PBEsol gives orthorhombic IrNi (Cmmm) (remark: without LO-TO splitting) a highest phonon wavenumber at q = 0 (without LO–TO splitting) of 254 1/cm.
PET-OMat-S (machine-learned potential) predicts that Nb3P (I-42m) (remark: without LO-TO splitting) has a highest phonon wavenumber at q = 0 (without LO–TO splitting) of 381 1/cm.
PET-OMat-S (machine-learned potential) gives ZrTi3MoN5 (R3m) (remark: without LO-TO splitting) a highest phonon wavenumber at q = 0 (without LO–TO splitting) of 563 1/cm.
PBEsol+U gives cubic CaTiO3 (pressurized to 8 GPa) (remark: without LO-TO splitting) a highest phonon wavenumber at q = 0 (without LO–TO splitting) of 695 1/cm.
rigid-ion Morse (force field) predicts that 2H delafossite CuAlO2 (ε_[0001] = -4.5%, uniaxial) (remark: without LO-TO splitting) has a highest phonon wavenumber at q = 0 (without LO–TO splitting) of 1176 1/cm. As measured, unstrained CuAlO2 (delafossite 3R, R-3m) has a highest zone-centre phonon of 773 cm⁻¹ (powder, 300 K, Raman spectroscopy).
PET-MAD-S 1.6 (machine-learned potential) predicts that tetragonal Li2TiWO6 (P4/m) (remark: without LO-TO splitting) has a highest phonon wavenumber at q = 0 (without LO–TO splitting) of 887 1/cm.
MACE-MPA-0 (machine-learned potential) predicts that trigonal AgCu6In5 (P3m1) (remark: without LO-TO splitting) has a highest phonon wavenumber at q = 0 (without LO–TO splitting) of 203 1/cm.
SevenNet-l3i5 (machine-learned potential) predicts that monoclinic K2PbSnO3 (C2) (remark: without LO-TO splitting) has a highest phonon wavenumber at q = 0 (without LO–TO splitting) of 525 1/cm.
PBE gives trigonal Ga3PAs2 (P3m1) (remark: without LO-TO splitting) a highest phonon wavenumber at q = 0 (without LO–TO splitting) of 342 1/cm.
PET-OMat-S (machine-learned potential) predicts that monoclinic In4AlSb5 (Cm) (remark: without LO-TO splitting) has a highest phonon wavenumber at q = 0 (without LO–TO splitting) of 281 1/cm.
PBE gives K2MgO2 (Immm) (remark: without LO-TO splitting) a highest phonon wavenumber at q = 0 (without LO–TO splitting) of 482 1/cm.
PET-MAD-S 1.6+D3(BJ) (machine-learned potential) gives InAs (ε_[111] = +1%, uniaxial) (remark: without LO-TO splitting) a highest phonon wavenumber at q = 0 (without LO–TO splitting) of 210 1/cm. Measurements on unstrained InAs (zincblende, F-43m) find a highest zone-centre phonon of 217.4 cm⁻¹ (300 K, polarized micro-Raman).